DFT results

r2SCAN predicts that BaAl2HfO6 (P4/mmm) has a harmonic average of the effective mass of holes over crystal directions of 2.109 mₑ. PBE predicts that Y2Ni12As7 (P-6) has a total magnetic moment per atom of 0.00 μ_B/atom. HSE06@PBE gives alpha-quartz beryllium fluoride a theoretical band gap of 10.70 eV. WC predicts that ordered Hf0.125Zr0.5Ti0.375Si (Pm) (biaxially strained by -0.75% in the (001) plane) has an electronic density of states near the Fermi level (within about 0.4 eV) of 0.356 states/eV per atom. PW91 gives ordered LiTa0.5Nb0.5Se3 (R3) a CBM effective mass of 0.37 mₑ. PBEsol predicts that Fe4CoPtNi2 (P4/mmm) has a total magnetic moment per atom of 1.68 μ_B/atom. LDA predicts that CaZrBi2 (R-3m) has a formation energy per atom of -0.65 eV atom⁻¹. MACE-MPA-0 (machine-learned potential) predicts that AuCuPd (P2/m) has an atomic volume of 15.4 Å^3/atom. PBE+U predicts that Gd4N2Se3 (Pnnm) has a maximum atom-resolved spin moment of 6.870 μB. rev-vdW-DF2 predicts that PbSnSbH (Amm2) has an atomic volume of 23.3 Å^3/atom. HSE06 gives chalcopyrite copper gallium diselenide (pressure: 4 GPa) a theoretical band gap of 1.53 eV. In the lab, CuGaSe2 (chalcopyrite, I-42d) at ambient pressure shows a band gap of 1.65 eV (direct). GFN1-xTB (tight binding) gives platinum (Fm-3m) an atomic volume of 17.3 Å^3/atom. When it is measured, the volume is 15.08 Å³/atom (diffraction). PBE0@PBE predicts that Sr2HfSnO6 (I4/m) has a theoretical band gap of 6.31 eV. PBE predicts that D03 Fe3Ga (Fm-3m) has a formation energy per atom of -0.09 eV atom⁻¹. r2SCAN+D3(BJ) gives ordered In0.75Ga0.25Sb0.25As0.75 (R3m) (biaxially strained by +1% in the (0001) plane) an atomic volume of 28.6 Å^3/atom. PBE+D3 predicts that wurtzite indium nitride (P6_3mc) has an atomic volume of 16.2 Å^3/atom. Experimentally, InN (P63mc) has a volume of 15.39 Å³/atom (diffraction).